Simulation summary

## Ba₂PCl (R-3m, no. 166)
AM05 results
volume: 35 Å³/atom
lab value: volume 35.15 Å³/atom (diffraction)

## SrSc₂O₄ (strontium scandium oxide) (Ama2, no. 40), +1% (010) biaxial strain
r²SCAN results
energy relative to the unstrained cell: 1.062 meV/atom
mean in-plane stress, positive in tension: 0.996 GPa

## TiS (P63/mmc)
RPA@r2SCAN results
formation energy: -1.6 eV/atom
lab value: formation enthalpy -65 kcal/mol (298 K)

## Ti₃HfC₂N₂ (P4/mmm, no. 123)
PBEsol results
remark: without LO-TO splitting
highest zone-center phonon frequency: 718 cm-1

## Ta₂W intermetallic (I4/mmm, no. 139)
r²SCAN results
lattice constant a: 3.243 Å
lattice constant c: 9.831 Å
density: 17.53 g/cm³
mean distance to the nearest neighbour: 2.783 Å

## Ga₂Cs₂As₂O (C2/m, no. 12)
PBEsol results
mean electron effective mass: 0.27 m_e

## Zr₃N₄ (zirconium nitride) (Fd-3m, no. 227)
HSE06 results
theoretical band gap: 1.6 eV
lab value: Zr3N4 (cubic (c-Zr3N4), I-43d): band gap 1.6 eV

## Ag₃In intermetallic (P-6m2, no. 187)
N12-SX results
theoretical band gap: 0.0 eV

## Sr₂PtAl intermetallic (R3m, no. 160)
PBEsol results
remark: without LO-TO splitting
highest zone-center phonon frequency: 305 cm-1

## CaY₂O₄ (calcium yttrium oxide) (Fd-3m, no. 227)
PBEsol results
lowest optical phonon at the zone centre (negative if imaginary): 91.50 cm⁻¹
mean electronic relative permittivity: 3.776
long-wavelength refractive index (mean over directions): 1.943
birefringence (extraordinary less ordinary index): 0.000

## Mg₃Zn₂O₅ (magnesium zinc oxide) (Immm, no. 71), P = 4 GPa
r²SCAN results
longest distance from Zn to its first shell of neighbours: 2.136 Å
change in volume: -2.106 %

## Hf₄PdPt₃Ge₄ (hafnium palladium platinum germanide) (P-43m, no. 215)
PBEsol results
lowest optical phonon at the zone centre (negative if imaginary): 96.20 cm⁻¹
birefringence (extraordinary less ordinary index): 0.000

## ScNbRh4 (F-43m)
PBEsol+SOC results
density of states within about 0.2 eV of the Fermi level: 1.249 states/eV per atom

## HfV2C (Cmmm), on the lattice of HfTi2C
r²SCAN results
remark: doubtful: the cells may be in different spin or electronic states, so their differences needn't come from the stated change
density of states within about 0.2 eV of the Fermi level: 0.761 states/eV per atom
mean Fermi velocity: 2.601 10⁵ m/s
Drude plasma energy (mean over directions): 3.359 eV
resistivity times mean free path, ρλ (mean over directions): 14.62 10⁻¹⁶ Ω m²

## Sb₂SnSe₅ (P1, no. 1), -0.8% (001) biaxial strain
SevenNet-l3i5+D3(BJ) (machine-learned potential) results
volume: 31 Å³/atom

## CdCu₂SiSeTe₃ (Cm, no. 8)
r²SCAN results
mean distance from the Cu site to its 4 nearest neighbours: 2.538 Å

## Tl₂NaInF₆ (thallium sodium indium fluoride) (I4/m, no. 87)
PBEsol results
mean electronic relative permittivity: 3.029
long-wavelength refractive index (mean over directions): 1.740
birefringence (extraordinary less ordinary index): 0.009

## CsAgS (cesium silver sulfide) (P4/nmm, no. 129)
HSE06 results
theoretical smallest direct gap: 1.864 eV

## Tl3SCl (C2/m)
rVV10 results
mean electron effective mass: 0.39 m_e

## Mg3ZnO4 (Pmmm), +2.4% biaxial strain in the (001) plane, other dimensions held
PET-OMAD-S (machine-learned potential) results
energy relative to the unstrained cell: 12.97 meV/atom
mean in-plane stress, positive in tension: 8.521 GPa

## Cu₂SiS₃ (Cmc2₁, no. 36), under uniaxial strain of -1% in the [100] direction
HSE06 results
volume: 18 Å³/atom

## Rb₂PdF₅ (rubidium palladium fluoride) (P4/mmm, no. 123), P = 5 GPa
PET-MAD-S 1.6 (machine-learned potential) results
volume: 16 Å³/atom

## SrCuSeF (P4/nmm), on the lattice of SrCuSF
PET-OMAD-S (machine-learned potential) results
remark: without LO-TO splitting
highest zone-center phonon frequency: 335 cm-1

## AgCdHgGaTe4 (I-4)
PET-OMAD-S (machine-learned potential) results
volume: 32 Å³/atom

## La₂CdCu intermetallic (P4/mmm, no. 123)
r²SCAN results
theoretical band gap: 0.0 eV

## In₃AlAs₄ (indium aluminum arsenide) (Amm2, no. 38), cell parameters taken from In₃AlP₄
LDA results
theoretical smallest direct gap: 0.456 eV

## SrTiF₆ (strontium titanium fluoride) (Fm-3m, no. 225)
PET-MAD-S 1.6 (machine-learned potential) results
bulk modulus: 57 GPa

## CuSbSe (Pmn2₁, no. 31)
PET-OMat-S (machine-learned potential) results
lowest optical phonon at the zone centre (negative if imaginary): 61.99 cm⁻¹

## TiNb₂Sb (titanium niobium antimonide) (P4₂/mmc, no. 131)
BEEF-vdW results
density of states within about 0.2 eV of the Fermi level: 1.325 states/eV per atom

## AgSn₂ intermetallic (Fm-3m, no. 225), cell parameters taken from CuSn₂
r²SCAN results
remark: doubtful
density of states within about 0.2 eV of the Fermi level: 0.405 states/eV per atom
mean Fermi velocity: 12.05 10⁵ m/s

## SrN₂ (strontium nitride) (I4/mmm, no. 139)
PBEsol results
elastic Debye temperature: 400.7 K

## SnHgAg₂S₃Se (Cm, no. 8)
PBEsol results
bulk modulus: 58 GPa